First-principles data

When InP (F-43m) is measured, the transverse speed of sound is 3.1 km/s and the Debye temperature is 425 K. When InP (zincblende, F-43m) is measured, the longitudinal speed of sound is 5.13 km/s (300 K). We ran DFT (PBEsol) on rock-salt InP (Fm-3m) and found that its longitudinal sound velocity vl (polycrystalline) is 4.852 km s⁻¹, its aggregate shear-wave velocity VS is 2.609 km s⁻¹ and its elastic Debye temperature θD is 318.2 K.

As measured, unstrained SiC (51-layer polytype, R3m) has a volume of 10.34 Å³/atom (diffraction). We ran vdW-DF-C09 on 4H-SiC (P63mc) (+1.5% biaxial strain in the (0001) plane) and found that its atomic volume is 10.9 Å^3/atom.

When AsIn6P5 (C222) (-2.4% equibiaxial strain in (001)) is calculated with HSE06@PBE, the calculated direct gap Eg,dir is 1.084 eV.

We ran DFT (PBEsol) on AlNi2SbTi2 (R3m) (-1.6% equibiaxial strain in (0001)) and found that its atomic volume is 15.6 Å^3/atom.

We ran GFN1-xTB (tight binding) on Ag7Li (Fm-3m) (+0.8% [110] uniaxial strain) and found that its energy difference ΔE with respect to the unstrained lattice is 0.197 meV per atom and its applied uniaxial stress (σ > 0 for tension) is 0.433 GPa.

When PtS2 (P-3m1) is calculated with GFN1-xTB (tight binding), the lowest ω_opt(Γ) (< 0 if imaginary) is -237.7 cm^-1.

We ran optB88-vdW on NbAl5 (P6322) (remark: doubtful: the average over energy may be far from the value at the Fermi level itself, and can even change the other way) and found that its density of states within about 0.4 eV of the Fermi energy is 0.509 states/eV per atom.

When AlCoCu2 (P3m1) is calculated with DFT (PBE) (remark: doubtful), the magnetic moment per atom is 0.26 μ_B/atom.

We ran GW (G₀W₀@PBE) on AlB2N3 (Fmm2) (at a pressure of 1 GPa) and found that its calculated bandgap is 4.16 eV.

We ran DFT (PBE) on ScTaFe4 (P63mc) and found that its atomic volume is 13.6 Å^3/atom.

When HfZr2SiO8 (I-4) is calculated with WC, the harmonic mean of the directional hole effective masses is 2.041 m_0.

When antifluorite Mg2Ge (Fm-3m) (at 1 GPa) is calculated with PET-MAD-S 1.6 (machine-learned potential), the atomic volume is 21.1 Å^3/atom.

When Co2P (Pnma) is measured, the volume is 10.92 Å³/atom (diffraction). We ran DFT (PBEsol) on Co2P (dicobalt phosphide) (Fm-3m) and found that its atomic volume is 11.0 Å^3/atom.

We ran DFT-LDA on SbFeO3 (R3m) (+4.5% uniaxial strain along [1-100]) and found that its length of lattice vector c is 6.666 Å, its calculated density is 6.585 g/cc, its mean nearest-neighbour (NN) spacing is 1.933 Å, its shortest O–neighbor distance in the first coordination shell is 1.881 Å, its longest center-to-vertex distance in the O coordination polyhedron is 2.091 Å and its ⟨ε⊥⟩ is -1.386 %.

In the lab, ZrO2 (Fm-3m) at ambient pressure shows a volume of 10.99 Å³/atom (diffraction). When cubic zirconium(IV) oxide (Fm-3m) (at a pressure of 2 GPa) is calculated with rigid-ion Morse (force field), the atomic volume is 10.9 Å^3/atom.

We ran r2SCAN meta-GGA on LiMn2Te4 (Fd-3m) (spins alternating (001) planes) and found that its magnetic moment per atom is 0.00 μ_B/atom.